With DFT-PBE, we obtain for NbCu2Ir (space group P4/mmm) a volume per atom of 14.2 Å3/atom.

Calculations on PdAuCu₆ (space group Fm3̄m, #225) with EAM (force field) yield a volume per atom of 12.9 Å3/atom.

Calculations on Ru₅Ir (space group R32, #155) with DFT-r2SCAN yield a volume per atom of 13.6 Å3/atom.

With DFT-PBEsol, we obtain for NbMo₃N₄ (space group P6̄m2, #187) a volume per atom of 10.0 Å3/atom.

Calculations on Ca₂Pb (dicalcium plumbide) (space group Fm3̄m, #225) with DFT (LDA) yield a volume per atom of 34.0 Å3/atom.

With DFT (LDA), we obtain for LiRuGa2 (space group Fm-3m) a volume per atom of 13.1 Å3/atom. Experimentally, it has a volume of 14.03 Å³/atom (diffraction).

Calculations on Ni₃Pd (space group P6₃/mmc, #194) with PET-OMat-S (machine-learned potential) yield a volume per atom of 12.0 Å3/atom.

Calculations on HfSTe (space group F-43m) with PET-OMAD-S (machine-learned potential) yield a volume per atom of 26.6 Å3/atom.

With WC, we obtain for CoCuAl₂ (space group Fm3̄m, #225) a volume per atom of 12.0 Å3/atom.

With PBE+D4, we obtain for rock-salt CaS (space group Fm-3m) a volume per atom of 22.7 Å3/atom. In experiments on it, the volume is 23.03 Å³/atom (diffraction).

With DFT (LDA), we obtain for CuS₂ (copper disulfide) (space group Pnnm, #58) a volume per atom of 15.4 Å3/atom. In the lab, CuS2 (P21) shows a volume of 15.50 Å³/atom (293 K, diffraction).

Calculations on B2 PdCu (space group Pm3̄m, #221) with DFT-r2SCAN yield a volume per atom of 13.2 Å3/atom. Measurements on it find a volume of 13.34 Å³/atom (diffraction).

With PET-OMAD-S (machine-learned potential), we obtain for SrPbW₂O₈ (space group I4̄, #82) a volume per atom of 14.6 Å3/atom.

With DFT-PBEsol, we obtain for MoZrTiN₃ (space group I4mm, #107) a volume per atom of 10.4 Å3/atom.

With DFT-PBE, we obtain for CrB-type niobium monoboride a volume per atom of 11.5 Å3/atom. Measurements on it find a volume of 11.39 Å³/atom (diffraction).

Calculations on HfSiC₂ (space group R3m, #160) ((0001) biaxial strain, ε = +2.4%) with DFT-PBEsol yield a volume per atom of 13.4 Å3/atom.

Calculations on chalcopyrite AGSe with vdW-DF-C09 yield a volume per atom of 25.3 Å3/atom. When it is measured, the volume is 24.26 Å³/atom (diffraction).

Calculations on rutile tin dioxide (space group P4₂/mnm, #136) with PBE+D3(BJ) yield a volume per atom of 12.3 Å3/atom. In the lab, SnO2 (P42/mnm) shows a volume of 11.91 Å³/atom (diffraction).

Calculations on V (space group Im-3m) (+1.5% biaxial strain in the (110) plane) with DFT-PBE yield a volume per atom of 13.6 Å3/atom. Measurements on unstrained V (Im-3m) find a volume of 13.88 Å³/atom (diffraction).

With DFT-r2SCAN, we obtain for KYS₂ (space group R3̄m, #166) a volume per atom of 25.9 Å3/atom. In experiments on KYS2 (R-3m), the volume is 25.54 Å³/atom (293 K, diffraction).

Calculations on alpha-lithium oxide with DFT-PBE yield a volume per atom of 8.3 Å3/atom. Experimentally, it has a volume of 8.26 Å³/atom (diffraction).

With DFT (LDA), we obtain for NiAgCu2 (space group P4/mmm) a volume per atom of 12.0 Å3/atom.

Calculations on GaAlP₂ (space group P3m1, #156) ((0001) biaxial strain, ε = +1%) with DFT-PBEsol yield a volume per atom of 20.6 Å3/atom.

With DFT (LDA), we obtain for B₂NP (space group Amm2, #38) (uniaxially strained by -3% along [100]) a volume per atom of 10.1 Å3/atom.